Computed values

DFT (r2SCAN) predicts that W₂Si₃Ge in Amm2, orthorhombic has a lattice parameter a of 4.585 angstrom, a length of lattice vector b of 4.585 angstrom, a c of 7.896 angstrom, a theoretical density of 10.50 g cm⁻³, an average distance from each atom to its closest neighbor of 2.604 angstrom and a shortest interatomic distance of 2.576 angstrom.

DFT (r2SCAN) gives a (010)-oriented Al₄PAsSb₂ surface in Cm, monoclinic (10.4 Å slab) a theoretical band gap of 0.79 eV.

PET-MAD-S 1.6 (machine-learned potential) gives a (110)-oriented fluorite SrF₂ surface in Fm3̄m, cubic (10.0 Å slab) a surface energy γ of 0.67 J m-2. When SrF2 (fluorite, Fm-3m) is measured, the surface energy is 0.42 J/m² (controlled cleavage).

r2SCAN+rVV10 gives a (001)-oriented CrB-type SrSi surface (8.1 Å slab) an electronic density of states near the Fermi level (within about 0.2 eV) of 0.613 states/eV per atom.

MACE-MPA-0 (machine-learned potential) predicts that a neutral Ba vacancy in orthorhombic BaCl2 in Pnma (24-atom cell, Cl-rich) has a ΔEf of 0.42 eV.

rev-vdW-DF2 gives a sheet of 3R-WS2 in R3m (2 layers) (remark: doubtful) an ionization potential (IP) of 5.41 eV. Experimentally, WS2 (R3m) has an ionisation energy of 5.74 eV (film, 1 layer).

DFT (PBE) predicts that F_O in Ag₄SO in P4̄3m, cubic (1 out of 4) has a lattice parameter a of 5.165 angstrom, a mean dopant–neighbour distance over the 4 closest atoms of 2.280 angstrom and a volume change per atom of 3.230 %.

GFN1-xTB (tight binding) gives the aluminum indium phosphide Al₅InP₆ in P31m, trigonal a volume of 22.3 Å³/atom.